Cu2CdSnSe2S2 (Fmm2)
functional: r2SCAN
remark: may be too low, without LO-TO splitting
phonon cutoff frequency: 325 cm⁻¹

SiAsS (P-1)
functional: r2SCAN+rVV10
vibrational Helmholtz free energy at 50 K: 47 meV/atom
vibrational Helmholtz free energy at 100 K: 44 meV/atom
vibrational Helmholtz free energy at 200 K: 29 meV/atom
vibrational Helmholtz free energy at 298 K: 5 meV/atom
vibrational Helmholtz free energy at 600 K: -108 meV/atom
vibrational Helmholtz free energy at 1000 K: -316 meV/atom

LiSrFeF6 (P21/c)
functional: r2SCAN+U
vibrational Helmholtz free energy at 50 K: 50 meV/atom
vibrational Helmholtz free energy at 100 K: 48 meV/atom
vibrational Helmholtz free energy at 200 K: 36 meV/atom
vibrational Helmholtz free energy at 298 K: 15 meV/atom
vibrational Helmholtz free energy at 600 K: -89 meV/atom
vibrational Helmholtz free energy at 1000 K: -285 meV/atom

TlAgS (Pnma)
functional: HSE06 + spin-orbit coupling
intrinsic Seebeck coefficient at 600 K with DOS scattering: -587 μV K⁻¹
intrinsic Seebeck coefficient at 900 K with DOS scattering: -433 μV K⁻¹

BaErAgSe3 (Cmcm)
functional: r2SCAN+rVV10
Er a-axis RMS displacement at 298 K: 0.089 Å
r.m.s. amplitude of vibration of erbium parallel to the b axis at 298 K: 0.100 Å
rms displacement of Er along c at 298 K: 0.088 Å
Se a-axis RMS displacement at 298 K: 0.095 Å
r.m.s. amplitude of vibration of selenium parallel to the b axis at 298 K: 0.099 Å
rms displacement of Se along c at 298 K: 0.096 Å

RbTmO2 (R-3m), 3d5/2 core orbital of rubidium
functional: HSE06
electron binding energy with the valence band edge Ev taken as zero: 107.13 eV

monoclinic WO3 (P21/c), holes
functional: r2SCAN + spin-orbit coupling
S at carrier concentration 1e+18 cm⁻³ and T = 300 K: 734 μV K⁻¹
S at carrier concentration 1e+19 cm⁻³ and T = 300 K: 536 μV K⁻¹
S at carrier concentration 1e+20 cm⁻³ and T = 300 K: 338 μV K⁻¹
S at carrier concentration 1e+21 cm⁻³ and T = 300 K: 150 μV K⁻¹

ZrSnS3 (Pnma)
functional: r2SCAN+rVV10
remark: without LO-TO splitting
top zone-centre optical mode: 337 cm⁻¹
experiment: highest zone-centre phonon 331.5 cm⁻¹ (single crystal, 5 K, Raman)

ZnBeSe2 (Pna21)
functional: r2SCAN
specific isochoric heat capacity cv at T = 298 K: 0.376 J/g·K

MgSc2HfN4 (P2/m), hole transport
functional: HSE06 + spin-orbit coupling
S at carrier concentration 1e+18 cm⁻³ and T = 900 K: 118 μV K⁻¹
S at carrier concentration 1e+19 cm⁻³ and T = 900 K: 459 μV K⁻¹
S at carrier concentration 1e+20 cm⁻³ and T = 900 K: 285 μV K⁻¹
S at carrier concentration 1e+21 cm⁻³ and T = 900 K: 125 μV K⁻¹

SiAsSe (Pnna)
functional: r2SCAN+rVV10
Δa/a (%) per 1% ΔV/V: 0.08
Δb/b (%) per 1% ΔV/V: 0.15
percentage change in lattice constant c for a volume change of 1%: 0.77

Sc4C2SbSe (P-6m2)
functional: PBEsol + spin-orbit coupling
ρ(300 K): 59 μΩ·cm